We ran LDA on Mn2PI (space group P3m1) (remark: not the ground state; doubtful: it includes the strain energy of another functional's geometry) and found that its E_f is 0.4 eV atom⁻¹.

When Mn3Pt9B5 (space group Amm2) is calculated with PBE, the E_f is -0.3 eV atom⁻¹.

When InGa2N3 (space group P3m1) is calculated with r2SCAN, the E_f is -0.4 eV atom⁻¹.

When LiTaF3 (space group R-3) is calculated with MS2 (remark: doubtful: it includes the strain energy of another functional's geometry), the E_f is -2.3 eV atom⁻¹.

When CuTaO3 (space group R-3c) is calculated with PBEsol, the E_f is -2.1 eV atom⁻¹.

When rock-salt hafnium nitride is calculated with PBE, the E_f is -1.7 eV atom⁻¹. In the lab, HfN (Fm-3m) shows a formation enthalpy of -373.6 kJ/mol (298 K, Kubaschewski thermochemical tables).

We ran r2SCAN+D3(BJ) on BaLuO2I (space group Cmcm) and found that its E_f is -3.1 eV atom⁻¹.

When a sheet of SnSSe is calculated with RPBE, the E_f is -0.3 eV atom⁻¹.

When TiPdNi2Si8 (space group Cmmm) is calculated with BLYP (remark: doubtful: it includes the strain energy of another functional's geometry), the E_f is 0.0 eV atom⁻¹.

When CdCoO2 (space group P4/mmm) is calculated with PBE (remark: not the ground state), the E_f is -0.6 eV atom⁻¹.

When Mn3Cr3O8 (space group R-3m) is calculated with r2SCAN (remark: not the ground state; doubtful: it includes the strain energy of another functional's geometry), the E_f is -2.3 eV atom⁻¹.

We ran r2SCAN on NbCoNi2Al2 (space group Amm2) (remark: doubtful: it includes the strain energy of another functional's geometry) and found that its E_f is -0.4 eV atom⁻¹.

When HfTiSe4 (space group P21/m) is calculated with r2SCAN, the E_f is -1.3 eV atom⁻¹.

When Cu3Rh (space group R-3m) is calculated with PBE, the E_f is 0.0 eV atom⁻¹.

We ran PBE+U on Cs2Cr6O13 (space group C2/m) and found that its E_f is -2.0 eV atom⁻¹.

We ran SevenNet-0 (machine-learned potential) on HgSbS2 (space group R-3m) and found that its E_f is -0.1 eV atom⁻¹.

When Sr2NbPbO6 (space group P4/mmm) is calculated with LAK (remark: doubtful: it includes the strain energy of another functional's geometry), the E_f is -2.5 eV atom⁻¹.

We ran r2SCAN on VNbO4 (space group I-4m2) (spins ferromagnetic) and found that its E_f is -2.7 eV atom⁻¹.

We ran PBEsol on normal spinel Mg2TiO4 (space group Fd-3m) and found that its E_f is -3.0 eV atom⁻¹. As measured, Mg2TiO4 (Fd-3m) has a formation enthalpy of -2163.3 kJ/mol, or -3.203 eV/atom (298 K).

When Ti3IrSi4 (space group Pm) is calculated with PBE (remark: doubtful: it includes the strain energy of another functional's geometry), the E_f is -0.6 eV atom⁻¹.

When TlYSn2O6 (space group I-42m) is calculated with PBEsol, the E_f is -1.9 eV atom⁻¹.

When L12 TaIr3 (space group Pm-3m) is calculated with PBEsol, the E_f is -0.7 eV atom⁻¹.

We ran LAK on RuVO4 (space group Cmmm) (remark: doubtful: it includes the strain energy of another functional's geometry) and found that its E_f is -2.0 eV atom⁻¹.

We ran PBE on Al4ZrC4 (space group P-3m1) and found that its E_f is -0.3 eV atom⁻¹.